Simulation summary

We ran r²SCAN on a sheet of In3GaS4 and found that its highest Γ-point phonon frequency of the simulation cell is 333.5 cm⁻¹ and its alloy formation energy referenced to the corresponding GaS and InS sheets is 18.62 meV/atom.

We ran PET-OMAD-S+D3(BJ) (machine-learned potential) on In4Al4S3Se5 (space group Pm) and found that its compression modulus is 36 GPa.

We ran rVV10 on Pt at the Ni position in CaNiZnP2 (space group I-4m2) (1 in 5) (remark: doubtful: it includes the strain energy of another functional's geometry) and found that its substitution energy E_sub is -0.05 eV.

When W3MoSi8(010) (space group Cmmm) (7.9 Å film) is calculated with PBE, the surface energy per unit area is 2.38 J/m2.

When Zn substituting for Al in calcite-type AlBO3 (space group R-3c) (1 in 8) is calculated with PBE, the cell spin magnetic moment is 0.931 μ_B and the maximum local spin moment is 0.077 μ_B.

When SrCuMnAs2 (space group I-4m2) is calculated with SevenNet-l3i5 (machine-learned potential) (remark: doubtful: it relaxed to a cell whose proportions differ from the given one's by over 8%), the wavenumber of the lowest-lying optical phonon at the Brillouin zone centre (negative if imaginary) is 68.13 cm⁻¹.

When the (001) surface of α-Bi2Pd (space group C2/m) (11.2 Å film) is calculated with PBE, the mean nearest-neighbour (NN) spacing is 2.837 angstrom, the separation of the film's two opposite outermost atomic planes is 8.892 angstrom and the minimum distance between any two atoms is 2.806 angstrom.

We ran WC on the (111) surface of Co (space group Fm-3m) (6.0 Å film) (remark: doubtful: it includes the strain energy of another functional's geometry) and found that its surface energy per unit area is 2.48 J/m2. Experimentally, Co (Fm-3m) has a mean surface energy of 2.282 J/m² (high temperature, near melting point).

We ran HSE06@PBE on the (100) surface of Y2Si3N4O3 (space group P-421m) (7.6 Å film) and found that its calculated Eg is 2.65 eV.

We ran LDA on Ag and found that its a is 4.001 angstrom, its density ρ is 11.19 g cm⁻³, its mean nearest-neighbour (NN) spacing is 2.829 angstrom and its minimum distance between any two atoms is 2.829 angstrom. Experiment gives it a = 4.086 Å (fcc) and a density of 10.5 g/cm³ (cubic close-packed).

When an atomically thin sheet of HfSnS2Se2 (space group P2/m) (1 layer) is calculated with SevenNet-0+D3(BJ) (machine-learned potential), the energy of cleavage is 0.34 J/m2.

When a neutral Hg-on-Ba antisite defect in BaHgO2 (space group R-3m) (28-atom cell) is calculated with PBEsol, the average nearest-neighbor outward relaxation at the defect site is -0.188 angstrom and the largest displacement of a host atom is 0.197 angstrom.